Calculations on Ag3SO4F in P-43m (on the lattice of Ag3SeO4F) with rSCAN yield a computed smallest direct gap of 2.182 eV.
With DD-PBE0, we obtain for FrLi3S2 in P-3m1 (+2% biaxial strain in the (10-10) plane, other dimensions held) a computed smallest direct gap of 5.136 eV.
Calculations on rutile stannic oxide in No. 136 with B3PW91 yield a computed smallest direct gap of 3.004 eV. Experimentally, it has a band gap of 3.6 eV (300 K, optical).
With HSE06, we obtain for ZnKAs in No. 194 a computed smallest direct gap of 1.097 eV.
With LAK, we obtain for AlGa2NAs2 in No. 8 a computed smallest direct gap of 0.308 eV.
With PBEsol, we obtain for Li7O2Cl3 in I4/mmm a computed smallest direct gap of 5.175 eV.
Calculations on MgLi2SiSe3S in No. 1 (in the unit cell of Li2MgGeSe3S) with r2SCAN yield a computed smallest direct gap of 3.409 eV.
With HSE06, we obtain for ordered ZnS0.25Se0.75 in No. 156 ((0001) biaxial strain, ε = -1%) a computed smallest direct gap of 2.451 eV, an energy relative to the unstrained cell of 1.879 meV/atom and a mean in-plane stress, positive in tension of -1.366 GPa.
With evGW@r2SCAN, we obtain for CdMgSSe in Pmm2 a computed smallest direct gap of 3.418 eV.
Calculations on ordered LiBa0.5Ca0.5Sb in No. 164 (in the unit cell of Li2BaCaAs2) with r2SCANh yield a computed smallest direct gap of 1.138 eV.
With HISS, we obtain for orthorhombic zinc silicon nitride ((001) biaxial strain, ε = +0.5%) a computed smallest direct gap of 6.057 eV.
Calculations on ordered TlGaS1.5Te0.5 in No. 156 (at 1 GPa) with HISS+SOC yield a computed smallest direct gap of 0.565 eV.
With AM05, we obtain for Zn4PbSSe4 in No. 160 a computed smallest direct gap of 1.183 eV.
Calculations on TaCa2NaO5 in No. 71 with LDA yield a computed smallest direct gap of 3.194 eV.
Calculations on tantalum(V) oxide in No. 65 (+3.6% biaxial strain in (100), no Poisson relaxation) with rVV10 yield a computed smallest direct gap of 2.700 eV. Measurements on unstrained Ta2O5 (Amm2) find a band gap of 4.0 eV (powder, diffuse reflectance).
With DD-r2SCANH+SOC, we obtain for PtSnZrS6 in No. 8 a computed smallest direct gap of 2.201 eV.